Simulation summary

Ti2W2CoPt3Si8 in C2/m, monoclinic (external pressure of 16 GPa) was studied in DFT-HSE06, where its calculated band gap equals 0.00 eV. Within DFT-HSE06, Cu2AuGaSe4 in I-42m (+2% biaxial strain in the (100) plane) is found to have a calculated band gap of 0.00 eV. Within PBEsol+SOC, TiMnInC in P63mc, hexagonal is found to have a calculated band gap of 0.00 eV. Within r2SCAN+D3(BJ), NbTe2 in P-6m2, hexagonal (ε_[1-100] = -3%, uniaxial) is found to have a calculated band gap of 0.00 eV. Measurements on unstrained NbTe2 (C2/m) find a band gap of 0 eV (a metal, no gap).